DFT results

BaCuBiSe3 (010) surface (space group P21/m), 6.2 Å slab by N12 → electron affinity χ 3.04 eV
CsPbBiCl6 (11-20) surface (space group P312), 7.3 Å slab by DFT-PBEsol → electron affinity χ 3.30 eV
Y2AuP2O (110) surface (space group C2/m), 3.8 Å slab by DFT-r2SCAN → electron affinity χ 4.36 eV
Hf2TiS5Se (space group Cm), 2D slab, 1 ML by r2SCAN+D3(BJ) → electron affinity χ 5.52 eV
cadmium monosulfide (010) surface (space group Pmmn), 19.1 Å slab by DFT-PBEsol → electron affinity χ 4.55 eV; vs expt.: CdS (P63mc): electron affinity 4.8 eV (single crystal, photoemission)
BaBiS2F (101) surface (space group P4/nmm), 11.8 Å slab by DFT-PBEsol → electron affinity χ 3.80 eV
FrRuF6 (space group R-3m), (11-20) surface, 8.1 Å film by DFT-r2SCAN → electron affinity χ 6.09 eV
TaMoSe3Te, 2D slab by HISS → electron affinity χ 5.13 eV
CaZnSbH (11-20) surface (space group R-3m), 10.8 Å slab by HISS+SOC → electron affinity χ 2.99 eV
SrCaO2 (110) surface (space group P4/mmm), 12.4 Å slab by DFT-r2SCAN → electron affinity χ 0.77 eV
Ca2Ti3O8 (110) surface (space group C2/m), 15.7 Å slab by vdW-DF-C09 → electron affinity χ 3.10 eV
SrAgBi (110) surface (space group F-43m), 10.0 Å slab by TM → electron affinity χ 3.43 eV
Hg3ZnS4, thin film exposing the (010) face, around 8 Å in thickness, indices relative to the ordered structure's axes, outermost S exchanged for Se by DFT (LDA) → electron affinity χ 4.58 eV
Ca2PbBr6 (space group P-31m), (10-10) surface, 12.6 Å film by DFT (LDA) → electron affinity χ 3.25 eV
K2CdCl4 (100) surface (space group C2/m), 5.7 Å slab by DFT-PBEsol → electron affinity χ 2.09 eV
SrTiO3 (space group P21/m), (010) surface, 3.8 Å film by DFT-r2SCAN → electron affinity χ 1.42 eV; vs expt.: SrTiO3 (Pm-3m): electron affinity 3.9 eV